First-principles data

Within HSE06+D3, HfSeHI [Cm] is found to have a mean atomic volume of 20.3 Å^3/atom.
Sn4AsI5 [C2/m] was studied in rev-vdW-DF2, where its average electron effective mass equals 0.15 m_e.
Within HSE06 hybrid DFT, CsKIn2Pb2 [P4mm] ([100]–[001] shear strain: +3.38%) is found to have an E(ε) − E(0) of 0.535 meV per atom and a shear component of the stress tensor of 0.164 GPa.
Within r2SCAN+D3(BJ), Sb2S3 [P21/c] (-0.8% biaxial strain in the (010) plane) is found to have an a-axis length of 4.218 angstrom, a lattice parameter b of 9.862 angstrom, a c lattice constant of 13.05 angstrom, a density ρ of 4.378 g/cc, an avg. NN distance rNN of 2.464 angstrom and a d_min(Sb–first shell) of 2.433 angstrom. As measured, unstrained Sb2S3 (black, Pnma) has a density of 4.6 g/cm³ (298 K).
beta-TeO3 (+1.6% biaxial (10-10) strain at constant perpendicular cell length) was studied in r2SCAN meta-GGA (remark: without LO-TO splitting), where its top zone-centre optical mode equals 825 1/cm.
Within PET-OMat-S (machine-learned potential), La2Ir2Ni [Immm] is found to have a formation energy per atom of -0.59 eV per atom.
Within HSE06 hybrid DFT, Ba2Ag2SeTeCl2 [P4mm] is found to have a computed Eg of 2.34 eV.
Within r2SCAN meta-GGA, Li2Cu [P4/mmm] is found to have a ρλ along the c-axis of 13.53 10⁻¹⁶ Ω m².
monoclinic Cu2SiS3 [Cc] (+1.8% shear strain between [010] and [100]) was studied in ωB97X, where its computed minimum direct band gap equals 7.489 eV. When unstrained Cu2SiS3 (Cc) is measured, the band gap is 2.56 eV (powder).
Within HSE06 hybrid DFT, MgZnSi2P4 [Cm] is found to have a density ρ of 2.792 g/cc, an avg. NN distance rNN of 2.276 angstrom, an a-axis length of 12.63 angstrom, a lattice parameter b of 3.762 angstrom, a c lattice constant of 6.830 angstrom and a conventional unit cell angle β of 98.63 °.
Ga2Al2As3Bi [Cmm2] was studied in r2SCAN meta-GGA, where its formation energy per atom equals -0.35 eV per atom.
Si2Ge3C [Imm2] was studied in revTPSS (remark: doubtful: it includes the strain energy of another functional's geometry), where its Si5C–Ge5C mixing energy (Imm2 endmembers as reference) equals 87.38 meV per atom.
NbCoPb [F-43m] was studied in r2SCAN meta-GGA, where its density ρ equals 10.95 g/cc, its avg. NN distance rNN equals 2.606 angstrom, its a-axis length equals 6.017 angstrom and its average Co-site bond length (8 nearest neighbors) equals 2.606 angstrom.
CaMgIn [P4/nmm] was studied in PET-OMat-S (machine-learned potential), where its lowest zone-center optical phonon frequency (negative if imaginary) equals 69.17 1/cm.
Within HSE06 hybrid DFT, CoB2O4 [C2/c] (remark: not the ground state) is found to have a formation energy per atom of -2.24 eV per atom.
Within TASK, InCdF3 [Pm-3m] is found to have an average electron effective mass of 0.58 m_e.